Simulation summary

| Compound | Space group | System | Functional | Result | lab value |
|---|---|---|---|---|---|
| rhombohedral BGa$_2$InP$_4$ | R3m | (0001) biaxial strain, ε = -0.5% | DFT (r2SCAN) | lattice constant a 3.762 Å; c lattice constant 37.69 Å; volumetric mass density 4.194 g cm⁻³; mean NN distance 2.239 Å; minimum first-shell distance around B 1.957 Å; longest B bond length in the first coordination shell 1.957 Å | - |
| KSnH | Ama2 | -3% biaxial strain in the (001) plane | hybrid DFT (HSE06) | lattice constant a 4.523 Å; lattice constant b 12.75 Å | - |
| rhombohedral La$_2$O$_6$PbSn | R$\bar{3}$ | - | DFT-PBEsol | lattice constant a 6.153 Å; c lattice constant 14.53 Å; volumetric mass density 7.316 g cm⁻³; mean NN distance 2.180 Å | - |
| Ba3CaTe4 | Cmmm | +1% biaxial strain in the (001) plane | DFT (r2SCAN) | lattice constant a 9.866 Å; lattice constant b 13.95 Å; c lattice constant 4.848 Å; volumetric mass density 4.792 g cm⁻³; mean NN distance 3.409 Å; minimum first-shell distance around Ca 3.344 Å | - |
| monoclinic GaIn$_3$P$_2$Sb$_2$ | Cm | - | DFT (r2SCAN) | lattice constant a 14.38 Å; lattice constant b 4.311 Å; c lattice constant 7.512 Å; volumetric mass density 5.215 g cm⁻³; mean NN distance 2.564 Å; interaxial angle β in the conventional cell 100.2 deg | - |
| α-GeTe | - | - | rVV10 | lattice constant a 4.271 Å; c lattice constant 11.15 Å; volumetric mass density 5.663 g cm⁻³; mean NN distance 2.873 Å; minimum nearest-neighbour distance for Ge 2.873 Å | a = 4.173, c = 10.691 Å (300 K, diffraction), density = 6.14 g/cm³ |
| tetragonal Co$_3$NbRu$_3$Ta | P4mm | - | DFT (r2SCAN) | lattice constant a 3.752 Å; c lattice constant 7.475 Å; volumetric mass density 11.90 g cm⁻³; mean NN distance 2.593 Å | - |
| SrLi2GeS2Se2 | C2 | -2% biaxial strain in the (001) plane | DFT (r2SCAN) | lattice constant a 10.17 Å; lattice constant b 6.594 Å; c lattice constant 6.738 Å; volumetric mass density 3.720 g cm⁻³; mean NN distance 2.407 Å; minimum first-shell distance around Sr 3.124 Å | - |